- AuGaSn in No. 216, in the unit cell of NiGaSn: rev-vdW-DF2 calculated bandgap energy 0.0 eV
- Mg2GeO4 in Fd-3m, at 9 GPa: HSE06@PBE calculated bandgap energy 5.5 eV [lab value: Mg2GeO4 (spinel, Fd-3m): optical gap = 5.1 eV (film, spectroscopic ellipsometry)]
- Ge₄I₅Br₃ in No. 8: SCAN0 calculated bandgap energy 3.3 eV
- MgCN₂ (magnesium carbodiimide) in No. 166: HSE06 calculated bandgap energy 5.2 eV
- Cs2AuPbF6 in Fm-3m: HSE06 calculated bandgap energy 0.0 eV
- WMoSe₄ in No. 8: HSE06+D3(BJ) calculated bandgap energy 1.2 eV [lab value: Mo0.5W0.5Se2 (monolayer, P63/mmc): optical gap = 1.57 eV (monolayer, 300 K, photoluminescence)]
- Sn₃WSSe₇ in No. 6: r2SCAN calculated bandgap energy 0.0 eV
- NaCuHgSnSSe₃ in No. 1: HSE06 calculated bandgap energy 0.9 eV
- Hg4S3Se in Pmn21: HISS+SOC calculated bandgap energy 0.7 eV
- RhAg₄ in No. 87, uniaxially strained by +2.4% along [001], zero transverse strain: r2SCAN+rVV10 calculated bandgap energy 0.0 eV
- Al₃PAs₂ in No. 156, (0001) in-plane biaxial strain of +2.4%, no out-of-plane cell relaxation: DD-r2SCANH calculated bandgap energy 2.3 eV
- Al₃B₂As₅ in No. 44: mBJ calculated bandgap energy 1.3 eV
- AsTe₃ in No. 47, in the unit cell of SbTe₃: HSE06 calculated bandgap energy 0.0 eV
- PbCd₃Se₂S₂ in No. 5, +1.5% shear deformation between [001] and [010]: B3LYP calculated bandgap energy 2.6 eV
- Pb3Zn2Te5 in I-4m2: HSE06 calculated bandgap energy 0.7 eV
- NbTa₃ in No. 123, in the unit cell of NbMo₃: LDA calculated bandgap energy 0.0 eV
- Z phase (NbCrN): r2SCAN+SOC calculated bandgap energy 0.0 eV
- Ti₃Fe₂In in No. 123: HSE06 calculated bandgap energy 0.0 eV
- In3GaAs2P2 in Pmm2: HISS calculated bandgap energy 1.3 eV
- Rb2NaAsBr2Cl4 in I4/mmm: HSE06 calculated bandgap energy 3.6 eV
- Cd₃Hg₃Se₅Te in No. 156, (10-10) in-plane biaxial strain of -1%: N12 calculated bandgap energy 0.0 eV
- WPtCd in No. 129, (001) in-plane biaxial strain of +3%, no out-of-plane cell relaxation: PBEsol calculated bandgap energy 0.0 eV
- CdPb₂HgS₃Se in No. 6: EV93 calculated bandgap energy 1.7 eV
- MnCoNiTl in No. 216: PBEsol calculated bandgap energy 0.0 eV